As4Se3 in Pnma by rVV10 → volume 28 Å³ per atom
KSiO2H in Cmcm by SevenNet-0 (machine-learned potential) (remark: doubtful: it relaxed to a cell whose proportions differ from the given one's by over 8%) → volume 23 Å³ per atom
CHfN$_3$Zr$_3$ in No. 221 by LDA (VWN) → density of states within about 0.2 eV of the Fermi level 0.283 states/eV per atom
orthorhombic NiGe in Pnma, -0.8% biaxial strain in the (010) plane by AM05 → density of states within about 0.2 eV of the Fermi level 0.290 states/eV per atom, energy relative to the unstrained cell 0.493 meV/atom, mean in-plane stress, positive in tension -1.031 GPa
CoC2N2S2 in C2/m, at 0.5 GPa by r2SCAN+rVV10 → lattice constant a 10.51 Å, lattice constant b 3.658 Å, lattice constant c 5.947 Å, density 2.632 g/cm³, mean distance to the nearest neighbour 1.416 Å, shortest distance from S to its first shell of neighbours 1.640 Å [measured: CoC2N2S2 (C2/m) at ambient pressure: density = 1.955 g/cm³; CoC2N2S2 (C2/m): a = 10.612, b = 3.709, c = 6.14 Å (1.5 K, neutron powder diffraction, on the paper's own axes)]
SnPbSi2O8 in C2/m by DFT (LDA) → formation energy -2.2 eV per atom
PRbZn in No. 194, in the KZnP lattice by hybrid DFT (HSE06) → computed smallest direct gap 1.918 eV
antifluorite sodium sulfide in No. 225 by DFT (r2SCAN) → volume 23 Å³ per atom [measured: volume = 23.39 Å³/atom (diffraction)]
cadmium silicon phosphide chalcopyrite, +3.6% uniaxial deformation along [110], cell otherwise fixed by DFT (r2SCAN) → energy relative to the unstrained cell 11.89 meV/atom, uniaxial stress, positive in tension 4.801 GPa
Ga$_3$P$_2$Se in No. 71 by DFT (r2SCAN) → lowest optical phonon at the zone centre (negative if imaginary) 35.30 cm⁻¹
CdCs$_2$GeS$_4$ in No. 82 by SCAN+rVV10 → formation energy -1.0 eV per atom
aluminum diboride in No. 191, ε_[0001] = +1%, uniaxial by MACE-MPA-0 (machine-learned potential) → energy relative to the unstrained cell 0.716 meV/atom, uniaxial stress, positive in tension 2.708 GPa
Co$_6$GeSi$_2$Zn$_3$ in No. 65, ε$_{biax}$ = -1% in the (001) plane by SevenNet-0 (machine-learned potential) → lowest optical phonon at the zone centre (negative if imaginary) 90.03 cm⁻¹
magnesium metavanadate in No. 12, ε$_{biax}$ = -0.8% in the (010) plane by PET-OMat-S (machine-learned potential) → lowest optical phonon at the zone centre (negative if imaginary) 108.5 cm⁻¹
CdPt$_5$Sb in No. 123 by DFT (r2SCAN) → density 16.45 g/cm³, mean distance to the nearest neighbour 2.720 Å, lattice constant a 3.990 Å, lattice constant c 7.666 Å, mean distance from the Sb site to its 8 nearest neighbours 2.679 Å
CsSrInCl6 in P312 by PBEsol+D3(BJ) → mean electron effective mass 0.81 electron masses
ordered Cd$_{0.8}$Zn$_{0.2}$Te in No. 44 by DFT (PBEsol) → computed band gap 0.7 eV [measured: Cd0.8Zn0.2Te (alloy, F-43m): optical gap = 1.57 eV (300 K, transmission cut-on energy, optical transmission)]
CdMnSe$_2$ in No. 25 by DFT (PBEsol) (remark: not the ground state) → formation energy -0.4 eV per atom
rhombohedral InRb$_2$KCl$_6$ in R$\bar{3}$ by MGGAC → mean electron effective mass 0.80 electron masses
WV4C5 in P-6m2 by MACE-MPA-0 (machine-learned potential) → formation energy -0.2 eV per atom
FeNi3Al4 in P4/mmm, -2.4% biaxial strain in the (100) plane by PET-OMAD-S (machine-learned potential) → volume 11 Å³ per atom
AsO$_2$Sc$_2$ in No. 139 by DFT (PBEsol) → formation energy -2.6 eV per atom
GeSSe$_3$Sn in No. 156 by PET-OMat-S+D3(BJ) (machine-learned potential) → shear modulus (Hill average) 19.43 GPa, Young's modulus (Hill average) 50.53 GPa, elastic constant C11 112.0 GPa, elastic constant C12 43.96 GPa, elastic constant C13 16.45 GPa, elastic constant C33 47.79 GPa
Cr$_2$MnTa in No. 216, ε$_{biax}$ = -1.2% in the (111) plane by DFT (r2SCAN) → volume 13 Å³ per atom